DFT results

MgNiN [P4/mmm] was studied in PBEsol, where its volume equals 11.4 Å³ per atom.

Within PBEsol, Cu2GaFeO4 [P-6m2] (remark: doubtful) is found to have a volume of 10.3 Å³ per atom.

SrAuP [I-4m2] was studied in r2SCAN, where its volume equals 23.3 Å³ per atom.

Within r2SCAN, TeS [P1] (under an applied pressure of 0.5 GPa) (remark: doubtful: it relaxed to a cell whose proportions differ from the given one's by over 8%) is found to have a volume of 29.5 Å³ per atom.

Within HSE06, NiAgF4 [Cmmm] (remark: doubtful: the cells may be in different spin or electronic states, so their differences needn't come from the stated change) is found to have a volume of 13.5 Å³ per atom.

Within r2SCAN, Ti7Mo6 [R-3m] is found to have a volume of 16.7 Å³ per atom.

HfTe [P4/nmm] (+2.4% biaxial strain in the (001) plane) was studied in optPBE-vdW, where its volume equals 26.4 Å³ per atom.

LiAlW2O8 [P-3m1] was studied in r2SCAN, where its volume equals 12.6 Å³ per atom.

Au2Cu [Cmcm] (+1% biaxial strain in the (001) plane) was studied in r2SCAN, where its volume equals 15.8 Å³ per atom.

BaPbTi2O6 [Amm2] was studied in MACE-MPA-0 (machine-learned potential), where its volume equals 13.3 Å³ per atom.

NaCl-type cadmium sulfide (under an applied pressure of 5 GPa) was studied in PBEsol, where its volume equals 18.7 Å³ per atom. In the lab, CdS (F-43m) at ambient pressure shows a volume of 24.81 Å³/atom (diffraction).

Within r²SCAN+D3(BJ), C4O2Se4 [P21/c] ((010) biaxial strain, ε = -0.75%) is found to have a volume of 18.8 Å³ per atom.

Within PBEsol, Al3Y3AgCuZn [P-6] is found to have a volume of 19.6 Å³ per atom.

silicon diselenide [C2] was studied in r2SCAN, where its volume equals 32.9 Å³ per atom. Measurements on SiSe2 (Ibam) find a volume of 28.28 Å³/atom (diffraction).

Within MACE-MPA-0 (machine-learned potential), Sb2SO5 [Cm] (under an applied pressure of 5 GPa) is found to have a volume of 14.2 Å³ per atom.

InGa4NAs4 [R3m] was studied in PBEsol, where its volume equals 21.1 Å³ per atom.

BiSbS4 [P1] (P1 order with 60% unlike pairs) was studied in PET-OMAD-S+D3(BJ) (machine-learned potential), where its volume equals 21.4 Å³ per atom.

MgHf2Pt4Zn [R-3m] (+2.4% uniaxial strain along [0001]) was studied in HSE06, where its volume equals 16.8 Å³ per atom.

Hf2CoIr2NiAl2 [P-4m2] was studied in PET-OMat-S (machine-learned potential), where its volume equals 15.0 Å³ per atom.

In2Al5Sb6As [R3m] was studied in PET-MAD-S 1.6 (machine-learned potential), where its volume equals 30.0 Å³ per atom.

NiFe2TiO6 [R3] was studied in PBEsol, where its volume equals 9.4 Å³ per atom.

Within r2SCAN, PtAl4Ge [P4/mmm] is found to have a volume of 17.8 Å³ per atom.

C5FeS5 [C2/c] was studied in rVV10, where its volume equals 22.2 Å³ per atom.

RuFeCu4 [Pmmm] was studied in SevenNet-0 (machine-learned potential), where its volume equals 12.4 Å³ per atom.

Sr2Pd3CdBi4 [P-4m2] was studied in HSE06, where its volume equals 26.5 Å³ per atom.

Within PBEsol, Ag4Au5Zn [P2/m] (+1% uniaxial deformation along [100]) is found to have a volume of 16.6 Å³ per atom.

Within PET-OMat-S (machine-learned potential), Cd3SnHgSe5 [R3m] is found to have a volume of 24.7 Å³ per atom.

Zn3P2O8 [P-1] (-1.5% uniaxial deformation along [010]) was studied in r2SCAN, where its volume equals 11.1 Å³ per atom. When unstrained Zn3P2O8 (C2/c) is measured, the volume is 12.80 Å³/atom (diffraction).

SiSSe [P21/c] was studied in HSE06+D3, where its volume equals 26.1 Å³ per atom.

LiSb3O4Br2 [Amm2] was studied in MACE-MPA-0 (machine-learned potential), where its volume equals 18.3 Å³ per atom.

Within r2SCAN, In2Ga2STe5 [Cm] ((100) biaxial strain, ε = +4.5%) is found to have a volume of 35.5 Å³ per atom.

Within PBEsol, Ti5As3 [P63/mcm] is found to have a volume of 15.4 Å³ per atom.